## AsS₂, freestanding sheet
vdW-DF-C09 results
electron affinity χ: 3.8 eV

## HfTiS₄, Nb_Hf in a sheet, sublattice concentration 1/6
PBEsol results
remark: doubtful
energy of substitution: 1.6 eV

## MgYCoCu₃ in R3m, rhombohedral
r2SCAN results
V/N: 15 Å3/atom

## A15 V3Pt in Pm-3n, Fe substituting for Pt, 1 in 8
PBEsol results
density of states within about 0.4 eV of the Fermi energy: 1.172 states/eV per atom

## CaPtAs in Pmc2₁, orthorhombic
LDA results
computed HOMO-LUMO energy gap ΔEHL: 0.000 eV

## Hg₂MgZn₇Se₂Te₈ in Cm, monoclinic
PET-OMat-S (machine-learned potential) results
speed of sound (shear waves, polycrystal): 1.783 km/s
Debye temperature ΘD from the average sound velocity: 190.8 K

## AgIn6Au5Sn3 in P1
MS-PBEl results
density of states within about 0.4 eV of the Fermi energy: 0.342 states/eV per atom

## MgZn₂O₃ in Amm2, orthorhombic
PBE0 results
computed widest band gap in the vicinity of the Fermi level: 3.625 eV
computed HOMO-LUMO energy gap ΔEHL: 3.625 eV
observed: MgZn2O3 (alloy, P63mc): band gap 3.99 eV (film, optical transmission)